| Formula | Space group | Case | Theory | Remark | Result | measured |
|---|---|---|---|---|---|---|
| monoclinic Y4SnTe4 | #12 | -0.75% (100) biaxial strain | DFT-PBEsol | - | average DOS within approximately ±0.2 eV of the Fermi level 0.171 states/eV per atom; energy difference ΔE with respect to the unstrained lattice 0.935 meV/atom; average in-plane normal stress (+ tensile, − compressive) -0.553 GPa | - |
| orthorhombic ScY2Ga2N5 | #44 | keeping the ScIn2Ga2N5 lattice | DFT-PBEsol | - | bulk modulus B0 180 GPa | - |
| rhombohedral ordered In0.25Ga0.75N | #160 | - | DFT-PBEsol | - | directionally averaged hole effective mass (harmonic mean) 0.309 m0 | - |
| orthorhombic calcium zirconium trioxide | - | - | DFT-HSE06 | - | theoretical min. direct gap 5.684 eV | - |
| PbNb6S16 | Amm2 | at 4 GPa | DFT-r2SCAN | - | longest Pb bond length in the first coordination shell 3.104 Å; (V − V0)/V0 -6.869 % | - |
| orthorhombic BaPbBi2 | #63 | - | DFT-PBEsol | - | mean atomic volume 35.0 Å3/atom | - |
| Cd2HgZn2Te5 | R3m | R3m order with 30% unlike pairs | DFT-r2SCAN | - | density 6.084 g/cm^3; average nearest-neighbor distance 2.730 Å; unit-cell edge length a 4.511 Å; c 111.0 Å | - |
| Ba2MgN6C6O6 | R-3 | - | mBJ | - | directionally averaged hole effective mass (harmonic mean) 4.726 m0 | - |
| trigonal CoAgCuAl5 | #156 | - | MACE-MPA-0 (machine-learned potential) | - | mean atomic volume 15.1 Å3/atom | - |
| rhombohedral KBe2BO3F2 | #155 | relaxed from C2 | DFT-r2SCAN | - | mean atomic volume 11.6 Å3/atom | volume = 11.78 Å³/atom (diffraction) |
| hexagonal SrMgSi4 | #191 | - | DFT-r2SCAN | - | mean atomic volume 19.5 Å3/atom | - |
| β-tridymite SiO2 | P63/mmc | +0.75% shear strain between [11-20] and [0001] | DFT-PBEsol | - | energy difference ΔE with respect to the unstrained lattice 0.114 meV/atom; σ_shear 0.329 GPa | - |
| trigonal MgTlO6Br | #149 | - | r2SCAN-L | - | theoretical bandgap 0.00 eV | - |
| Zr6MoWN12 | Cm | +0.5% uniaxial strain along [010] | DFT-r2SCAN | - | unit-cell edge length a 10.91 Å; b 8.632 Å; c 5.316 Å; density 6.602 g/cm^3; average nearest-neighbor distance 1.984 Å; minimum first-shell distance around Mo 1.831 Å | - |
| trigonal Ca3Sc3Sn2TaO14 | #150 | under 6 GPa pressure | DFT-HSE06 | - | effective mass of electrons 0.55 m0 | - |
| cubic CrMn2Co | #225 | +1.6% (110) biaxial strain | DFT-PBEsol | doubtful | density 8.036 g/cm^3; average nearest-neighbor distance 2.434 Å; minimum first-shell distance around Mn 2.432 Å; longest Mn bond length in the first coordination shell 2.481 Å; perpendicular strain ε⊥ along the (110) normal -1.023 % | - |